We ran PBE+D3(BJ) on rhombohedral ScSbI₆ in R3 and found that its density is 4.961 g/cc, its ⟨d_NN⟩ is 2.901 Å, its length of lattice vector a is 7.298 Å, its lattice parameter c is 20.21 Å and its average nearest-neighbor distance at the 6-coordinate Sc site is 2.885 Å. When hexagonal K₅CuS₃ in P-62m is calculated with r2SCAN, the heat of formation is -1.0 eV/atom. When trigonal ordered Cd₀.₅Hg₀.₅S₀.₅Se₀.₅ in P3m1 is calculated with r2SCAN (remark: without LO-TO splitting), the highest Γ-point phonon frequency is 272 1/cm. In experiments on unstrained HfS2 (1T, P-3m1), the highest zone-centre phonon is 337.4 cm⁻¹ (single crystal, 300 K, Raman scattering). We ran PET-OMAD-S+D3(BJ) (machine-learned potential) on 1T-hafnium disulfide in P-3m1 (+2.25% shear deformation between [1-100] and [11-20]) (remark: without LO-TO splitting) and found that its highest Γ-point phonon frequency is 336 1/cm.